## GeSi3C3Sn in Cm
r2SCAN meta-GGA results
density of states within about 0.4 eV of the Fermi energy: 0.105 states/eV per atom

## Nb2CN in P3m1
r2SCAN meta-GGA results
density of states within about 0.4 eV of the Fermi energy: 0.593 states/eV per atom

## bcc Fe (110) in Im-3m, 5.9 Å slab
MEAM (force field) results
E_surf: 2.4 J m-2
experiment: Fe (δ, Im-3m): mean surface energy 1.91 J/m² (at melting point, in argon, zero creep)

## C49 ZrSi2 (001), 5.5 Å slab
DFT (PBEsol) results
⟨dNN⟩: 2.528 Å
z_max − z_min of the slab's atomic positions: 3.808 Å
min. internuclear distance: 2.373 Å

## MgH2O2, sheet
HSE06@PBE results
computed largest energy gap near the Fermi level: 4.941 eV
computed energy gap between occupied and unoccupied states: 4.941 eV

## hexagonal Ge2Bi2Te5 in P-3m1, neutral Ge interstitial, 36-atom cell
r2SCAN+rVV10 results
remark: doubtful
net magnetic moment of the simulation cell (spin only): 0.443 Bohr magnetons
max. atomic spin moment ms: 0.044 Bohr magnetons

## zinc-blende BeSe in F-43m
PBE+D4 results
mean high-frequency relative permittivity: 6.012
orientationally averaged refractive index in the long-wavelength limit: 2.452
birefringence Δn (ne − no): 0.000
experiment: electronic permittivity 6.1

## WPI in P63mc, sheet, 2 layers
DFT-LDA results
density of states within about 0.2 eV of the Fermi energy: 0.494 states/eV per atom

## La2AlFeO6 in P4/mmm
DFT (PBE) results
crystallographic density Dx: 6.799 g/cm3
⟨dNN⟩: 2.057 Å
mean interatomic distance between aluminum and its 6 nearest neighbouring atoms: 1.897 Å
mean interatomic distance between iron and its 6 nearest neighbouring atoms: 1.924 Å

## A7 P in R-3m
rev-vdW-DF2 results
remark: doubtful: differences from other cells or methods may come from unequal k-meshes, smearings or other settings
elastic stiffness constant C44: 89.41 GPa

## ordered Mg0.8Cd0.2Se in Cm, neutral vacant Mg site (VMg) (site 3 of 4), supercell of 30 atoms
r2SCAN+rVV10 results
net magnetic moment of the simulation cell (spin only): 1.998 Bohr magnetons
max. atomic spin moment ms: 0.278 Bohr magnetons

## stishovite (SiO2), (110) surface, 9.0 Å slab
MACE-MPA-0 (machine-learned potential) results
E_surf: 1.1 J m-2
experiment: SiO2 (phase not stated): mean surface energy 0.3 J/m²

## ordered Ga0.2Al0.8As in Imm2, neutral antisite As on the Al sublattice (AsAl) (site 2 of 2), supercell of 30 atoms
PBE+D3(BJ) results
computed largest energy gap near the Fermi level: 0.594 eV
computed energy gap between occupied and unoccupied states: 0.594 eV

## CsInMoWO8 in P3m1, neutral Cs interstitial, 36-atom cell, from the pure elements
DFT (PBE) results
E_f: -0.4 eV

## TaTiSi2, (010) film, thickness ≈ 10 Å, indices referred to the ordered cell, V substituted for the outermost Ta
DFT (PBEsol) results
electronic DOS g(EF): 0.445 states/eV per atom
spin polarisation in the vicinity of the Fermi level: 15.50 %
max. atomic spin moment ms: 1.378 Bohr magnetons

## Ca2GaTaO6 in I4/m
SevenNet-0 (machine-learned potential) results
volume: 12 A^3/atom

## Pt4Ni2CuAgAl8 in Imm2
r2SCAN meta-GGA results
volume: 14 A^3/atom

## CaMg2Sb2 (0001) in P-3m1, 22.4 Å slab
r2SCAN+rVV10 results
E_vac − E_VBM: 4.0 eV

## ordered InAs0.5Sb0.5 in P-4m2, Te substituting for As (TeAs), on 1 of 8 sublattice sites
PBE+D3(BJ) results
remark: doubtful: it includes the strain energy of another functional's geometry
substitutional energy: 0.1 eV

## ordered In0.5Al0.5P0.5Sb0.5 in P3m1, Mg substituting for In (MgIn), with 11.1% magnesium
DFT (PBE) results
density of states within about 0.4 eV of the Fermi energy: 0.128 states/eV per atom

## ordered Mg0.5Zn0.5GeO3 in R3
HSE06@PBE results
computed largest energy gap near the Fermi level: 4.868 eV
computed energy gap between occupied and unoccupied states: 4.868 eV

## GaAsP2 in Cm, sheet, 1 ML
PBE+D3(BJ) results
remark: doubtful
E_vac − E_VBM: 5.5 eV

## WS2 in P6_3/mmc, Cl substituting for S (ClS), on 1 of 16 sublattice sites
DFT (PBE) results
remark: doubtful
net magnetic moment of the simulation cell (spin only): 0.158 Bohr magnetons
max. atomic spin moment ms: 0.043 Bohr magnetons

## CeLaAl2Si2 in Imm2
DFT (PBE) results
remark: doubtful
density of states within about 0.2 eV of the Fermi energy: 1.435 states/eV per atom